Computed values

* Ga2S3 (gallium(III) sulfide) in Imm2, (100) slab, 9.1 Å film: PBEsol+D3 EA 3.9 eV
* GeSe2 (germanium diselenide), neutral Se-on-Ge antisite in a sheet, 36-atom cell: HSE06 hybrid DFT EA 4.2 eV
* Sc2InAlN4 in R-3m, (11-20) slab, 7.9 Å film: DFT (PBEsol) EA 3.2 eV
* In5P2As2Sb in I-4m2, (100) surface, 8.6 Å film: revTPSS EA 3.9 eV
* GeSb2S2Te2, two-dimensional (2D) nanosheet: DFT (PBE) (remark: doubtful) EA 5.0 eV
* AlSb (aluminum antimonide), (110) slab, 13.1 Å film: vdW-DF-C09 EA 4.0 eV; vs measured: electron affinity 3.65 eV (single crystal, (110) face, photoelectric threshold minus gap)
* CaMg2I6, neutral vacancy on the I sublattice (next to 3 Mg) in a sheet, 27-atom cell: HSE06 hybrid DFT EA 3.1 eV
* ZnGeN2 in R3m, (11-20) surface, 8.1 Å film: vdW-DF2 EA 5.4 eV
* AgCuI2 in P3m1, (11-20) slab, 4.3 Å film: DFT (PBE) EA 2.4 eV
* 2H beta-gallium selenide, two-dimensional (2D) nanosheet, 1 layer: DFT-LDA EA 3.9 eV; vs measured: GaSe (phase not stated): electron affinity 3.35 eV
* o-silicon phosphide, two-dimensional (2D) nanosheet, 2 layers: HSE06 hybrid DFT (remark: doubtful: the result may have an error that comes from the set-up or the analysis) EA 3.7 eV
* thortveitite-type Cd2As2O7 in C2/m, (110) surface, 11.1 Å film: HSE06@PBE EA 5.1 eV
* SnGeC2, two-dimensional (2D) nanosheet: PBE+D3(BJ) EA 2.9 eV
* Sc3Al2N5 in C2/m, (100) surface, 13.2 Å film: DFT (PBEsol) EA 3.2 eV
* HfTiS4 in C2/c, two-dimensional (2D) nanosheet, 1 layer: DFT (PBE) EA 5.7 eV
* HfSnPt2S8, sheet: r²SCAN+rVV10 EA 5.3 eV
* SiGe in R-3m, (11-20) slab, 4.0 Å film, hydrogen-capped: DFT (PBEsol) EA 3.0 eV
* 2H-molybdenum ditelluride in P6_3/mmc, two-dimensional (2D) nanosheet, 3 layers: HSE06@PBE EA 3.6 eV; vs measured: MoTe2 (P63/mmc): electron affinity 4.14 eV (film, 5.6 nm, UPS valence edge combined with the Tauc gap)
* AlBN2 in R3m, (11-20) slab, 7.1 Å film: DFT (PBEsol) EA 2.9 eV
* Ga2TeSe in R3m, two-dimensional (2D) nanosheet, 2 layers: PBE+D3(BJ) (remark: doubtful) EA 3.9 eV
* ZrSnS4 in P2/m, two-dimensional (2D) nanosheet, 1 layer: HSE06 hybrid DFT EA 6.1 eV
* SnGeBi4Te8 in C2/m, two-dimensional (2D) nanosheet, 2 layers: vdW-DF-cx EA 4.4 eV
* Al2PSb in P3m1, (11-20) surface, 10.2 Å film: r2SCAN meta-GGA EA 3.9 eV
* Al3P2As in P3m1, (11-20) slab, 9.8 Å film: HSE06 hybrid DFT EA 4.5 eV
* In2AsSb in P3m1, (11-20) slab, 9.0 Å film: HSE06 hybrid DFT EA 3.9 eV
* ilmenite-type ZnSnO3 in R-3, (0001) surface, 4.7 Å film: DFT (PBEsol) EA 4.3 eV
* WMoS2Se2 in Pm, sheet, 1 layer: r²SCAN+D3(BJ) (remark: doubtful) EA 4.4 eV
* InAl2AsSb2 in P3m1, (11-20) slab, 8.7 Å film: DFT-LDA EA 4.0 eV
* GaAl2AsSb2 in Imm2, (010) slab, 12.7 Å film: DFT (PBE) EA 4.3 eV
* Mg2ZnO3 in C2/m, (100) slab, 12.8 Å film: PBE+D3(BJ) EA 2.9 eV
* baddeleyite-type TiO2 in P21/c, (100) surface, 14.1 Å film: DFT (PBEsol) EA 5.3 eV; vs measured: TiO2 (rutile, P42/mnm): electron affinity 4 eV (single crystal, vacuum-reduced n-type, derived using Au work function 4.9 eV, Au Schottky barrier height)
* SiO2 (silica) in C222_1, (110) slab, 8.8 Å film: r2SCAN meta-GGA EA 4.0 eV; vs measured: SiO2 (phase not stated): electron affinity 0.9 eV